DFT results

At the PBE level, neutral Nb on the W site (Nb$_\text{W}$) in NbWSe$_{4}$ in P$\bar{6}$m2 (24 atoms per supercell, pure elements as reference) (remark: doubtful: it includes the strain energy of another functional's geometry) shows a formation energy E$_{f}$ of -0.82 eV.
At the PBEsol level, an As dopant on a Si site (As$_\text{Si}$) in LaNi$_{2}$SnSi in I4mm (1 of 5 replaced) (remark: doubtful: it includes the strain energy of another functional's geometry) shows a substitutional energy of -0.31 eV.
According to SevenNet-l3i5 (machine-learned potential), Sn5Si7 in Cm has an enthalpy of formation of 0.16 eV atom⁻¹.
According to rSCAN, a Bi dopant on a Si site (Bi$_\text{Si}$) (site 2 of 4) in TiTaSi$_{4}$ in P2$_{1}$/m (6.25% Bi-doped) has a D(E) averaged from about 0.4 eV below to about 0.4 eV above E$_{F}$ of 0.429 states/eV per atom.
According to HSE06@PBE, neutral Hf on the Zr site (Hf$_\text{Zr}$) in a sheet of HfZrSnSe$_{6}$ (36 atoms/cell) has a calculated E$_{gap}$ (HOMO-LUMO) of 0.917 eV.
At the PBEsol level, a N dopant on a C site (N$_\text{C}$) in ZrTaC$_{2}$ in R$\bar{3}$m (1 of 14 replaced) shows a cell parameter a of 3.206 Å, a c of 15.79 Å, a ⟨d$_{NN}$⟩ (dopant site, 6-fold coordination) of 2.288 Å and a volumetric strain based on volume per atom of -0.377 %.
At the rev-vdW-DF2 level, NbW$_{2}$S$_{6}$ in Cm shows a D(E) averaged from about 0.2 eV below to about 0.2 eV above E$_{F}$ of 0.324 states/eV per atom.
According to r2SCAN, Bi substituting for Ge (site 3 of 3) in SnSi4C2Ge3 in Cm (1 in 9) has a D(E) averaged from about 0.4 eV below to about 0.4 eV above E$_{F}$ of 0.087 states/eV per atom.
At the PBE+U level, HfWTi$_{2}$O$_{8}$ in Cmm2 shows a D(E) averaged from about 0.4 eV below to about 0.4 eV above E$_{F}$ of 0.231 states/eV per atom, a spin polarization near the Fermi level of 44.46 % and a maximum spin magnetic moment on a single atom of 0.718 μ_B.
At the HSE06@PBE level, W$_{2}$Mo$_{2}$Se$_{3}$Te$_{5}$ in P3m1 shows a calculated widest DOS gap near the Fermi level E$_{F}$ of 0.931 eV and a calculated E$_{gap}$ (HOMO-LUMO) of 0.931 eV.
At the LDA level, C11b moly disilicide(110) (slab thickness = 13.5 Å) shows a work function of 4.45 eV. Experimentally, MoSi2 (I4/mmm) has a work function of 4.73 eV.
At the r2SCAN level, Zr$_{2}$Al(101) in I4/mcm (slab thickness = 4.2 Å) shows a calculated E$_{gap}$ of 0.00 eV. When bulk Zr2Al (phase not stated) is measured, the band gap is 0 eV (metallic, no gap).
According to PBEsol+D3, a sheet of Al2SeS in R3m (1 layer) has an ionization energy of 5.99 eV.
At the PBEsol+SOC level, alpha-elemental bismuth(0001) (slab thickness = 7.8 Å) shows a D(E) averaged from about 0.2 eV below to about 0.2 eV above E$_{F}$ of 0.188 states/eV per atom.
At the PBEsol level, CsK3S6 in Cm shows a calculated E$_{gap}$ of 1.29 eV.
According to PBE, the (10-10) surface of K2PtF6 in P-3m1 (20.4 Å film) has a surface energy per unit area of 0.18 J m-2.
At the PBEsol level, CoPd(10$\bar{1}$0) in P6$_{3}$/mmc (slab thickness = 9.2 Å) shows a D(E) averaged from about 0.2 eV below to about 0.2 eV above E$_{F}$ of 1.176 states/eV per atom, a spin polarization near the Fermi level of -75.14 % and a maximum spin magnetic moment on a single atom of 1.959 μ_B.
According to PBE, InGaSb$_{2}$(11$\bar{2}$0) in P3m1 (slab thickness = 6.8 Å) has a calculated E$_{gap}$ of 0.56 eV. As measured, bulk Ga0.5In0.5Sb (alloy, F-43m) has a band gap of 0.43 eV.
At the PBE level, Au$_{4}$ZnCd$_{3}$ in R$\bar{3}$m shows a D(E) averaged from about 0.4 eV below to about 0.4 eV above E$_{F}$ of 0.302 states/eV per atom.
According to MACE-MPA-0 (machine-learned potential), TiCo$_{3}$Al$_{2}$ in Pmma has an enthalpy of formation of -0.57 eV atom⁻¹.
According to PBE, a neutral Mo vacancy in a sheet of MoS2 (36-atom cell) has an electron affinity of 5.53 eV.
At the r2SCAN level, a neutral Hf vacancy in rutile HfO2 in P42/mnm (24-atom cell, O-rich) shows a formation energy E$_{f}$ of 7.09 eV.
At the PBE level, the (101) surface of PdPb2 in I4/mcm (4.5 Å film) shows an avg. NN distance r$_{NN}$ of 2.822 Å, a slab thickness between the outermost nuclei of 3.111 Å and a shortest interatomic distance of 2.805 Å.
According to AM05, WNi in P4/mmm has a D(E) averaged from about 0.2 eV below to about 0.2 eV above E$_{F}$ of 0.921 states/eV per atom and a Fermi velocity averaged over the Fermi surface of 4.125 10⁵ m/s.
According to vdW-DF-cx, a Bi dopant on a Te site (Bi$_\text{Te}$) (site 1 of 2) in W$_{4}$S$_{3}$Se$_{3}$Te$_{2}$ in P3m1 (1 of 6 replaced) (remark: doubtful: the moment doesn't fit the electron count, so bands are partly filled on this k-mesh) has a total spin moment per cell of 0.504 μ_B and a maximum spin magnetic moment on a single atom of 0.113 μ_B.
According to PBE, the (001) surface of ZrTiO4 in I41/a (5.2 Å film) (remark: doubtful: it includes the strain energy of another functional's geometry) has a surface energy per unit area of 0.77 J m-2.
According to PBE+D3, InGaS$_{3}$(010) in Cm (slab thickness = 5.8 Å) has a calculated lowest direct bandgap of 1.924 eV. Experimentally, bulk InGaS3 (P61) has a band gap of 2.73 eV (imaging spectroscopic ellipsometry).
According to PBE, a Zr dopant on a Sc site (Zr$_\text{Sc}$) in rocksalt scandium(III) nitride (1 of 16 replaced) has a substitutional energy of -0.33 eV.
According to TASK, antifluorite dimagnesium silicide has a calculated widest DOS gap near the Fermi level E$_{F}$ of 0.768 eV and a calculated E$_{gap}$ (HOMO-LUMO) of 0.768 eV. Experiment gives it a band gap of 0.77 eV (antifluorite, 0 K, indirect).
At the r2SCAN level, zincblende boron monophosphide shows a static dielectric constant of 8.8. Experimentally, BP (F-43m) has a static permittivity of 11 (cubic, 298 K).
At the PBEsol level, hafnium monosilicide(11$\bar{2}$0) in P6$_{3}$/mmc (slab thickness = 5.6 Å) shows a work function of 4.22 eV.
At the MACE-MPA-0 (machine-learned potential) level, silicon(IV) oxide(100) in Pna2$_{1}$ (slab thickness = 10.3 Å) shows a surface energy per unit area of 1.81 J m-2. Experimentally, SiO2 (phase not stated) has a mean surface energy of 0.287 J/m².